LiZnAs (lithium zinc arsenide) [P63mc]; PBEsol+D3(BJ); atomic volume: 15.6 Å^3/atom
Ga3PO7 [R3m]; SevenNet-0 (machine-learned potential); atomic volume: 11.5 Å^3/atom; vs measured: volume = 10.98 Å³/atom (293 K, diffraction)
Lu2ScInO [P4/mmm]; r2SCAN+rVV10; atomic volume: 18.9 Å^3/atom
NiPtSi4 [P4/mmm]; r²SCAN; atomic volume: 14.5 Å^3/atom
RbY2InS4 [P-6m2], -2% biaxial strain in the (11-20) plane; PBEsol; atomic volume: 24.8 Å^3/atom
Fe7Ni [R-3m]; SevenNet-l3i5 (machine-learned potential); atomic volume: 11.8 Å^3/atom
CaO2 [C2/c]; WC; atomic volume: 12.2 Å^3/atom
Cs2Ag2TiS4 [C222]; WC; atomic volume: 26.8 Å^3/atom; vs measured: Cs2Ag2TiS4 (P42/mcm): volume = 27.35 Å³/atom (153 K, diffraction)
ScTiAg [P4/nmm]; HSE06; atomic volume: 19.3 Å^3/atom
Pd3Ag [Pm-3m]; EAM (force field); atomic volume: 15.2 Å^3/atom
K2SrSnS4 [I-42m], -1.5% biaxial strain in the (001) plane; PBEsol; atomic volume: 25.4 Å^3/atom
ordered In0.5Ga0.375Al0.125Sb [P-4m2]; r²SCAN; atomic volume: 32.0 Å^3/atom
ordered Cd0.25Hg0.25Zn0.5Se [P3m1]; PBEsol; atomic volume: 25.3 Å^3/atom
MgZrIrIn [F-43m]; PET-MAD-S 1.6 (machine-learned potential); atomic volume: 18.0 Å^3/atom
Mg2Pb3S5 [R-3m], +1% uniaxial strain along [1-100]; LDA; atomic volume: 21.8 Å^3/atom
ordered Cd0.25Zn0.75Se0.5Te0.5 [R3m], +2.25% uniaxial strain along [11-20]; r²SCAN; atomic volume: 27.4 Å^3/atom
MgIr2 [Fd-3m]; MS0; atomic volume: 15.9 Å^3/atom; vs measured: MgIr2 (P63/mmc): volume = 16.17 Å³/atom (diffraction)
ordered In0.375Ga0.625Se0.625S0.375 [P3m1]; r2SCAN+D3(BJ); atomic volume: 25.2 Å^3/atom
YAgSn [P-6m2]; optB86b-vdW; atomic volume: 23.3 Å^3/atom
In2AgZn [P4mm]; AM05; atomic volume: 20.2 Å^3/atom
SnNbS3Se [P3m1]; rVV10; atomic volume: 22.6 Å^3/atom
NbAs (niobium arsenide) [P-6m2]; HSE06; atomic volume: 17.2 Å^3/atom; vs measured: NbAs (I41md): volume = 17.39 Å³/atom (diffraction)
GeSn9 [R3m]; PET-OMat-S (machine-learned potential); atomic volume: 35.5 Å^3/atom
ordered Cd0.4Mg0.6S0.2Se0.8 [R3m]; PBEsol; atomic volume: 26.2 Å^3/atom
chalcopyrite magnesium germanium arsenide; MS1; atomic volume: 25.0 Å^3/atom
B2 NiAl [Pm-3m]; PET-OMat-S (machine-learned potential); atomic volume: 12.0 Å^3/atom; vs measured: volume = 11.96 Å³/atom (diffraction)
RbLiZrF6 [P312]; r2SCAN+rVV10; atomic volume: 16.7 Å^3/atom
CuNiSn4 [P4/mmm]; HSE06; atomic volume: 21.2 Å^3/atom
Cs2LiAlCl6 [Fm-3m], +0.75% biaxial strain in the (111) plane; PBEsol; atomic volume: 25.1 Å^3/atom
ordered Ba0.5Ca0.5S [P63/mmc]; PBEsol+D3(BJ); atomic volume: 25.7 Å^3/atom
SrPb2S3 [P-3m1]; r²SCAN; atomic volume: 27.1 Å^3/atom
cubic cadmium selenide [F-43m], +3% biaxial strain in the (111) plane; SevenNet-0 (machine-learned potential); atomic volume: 30.9 Å^3/atom; vs measured: unstrained CdSe (P63mc): volume = 28.05 Å³/atom (diffraction)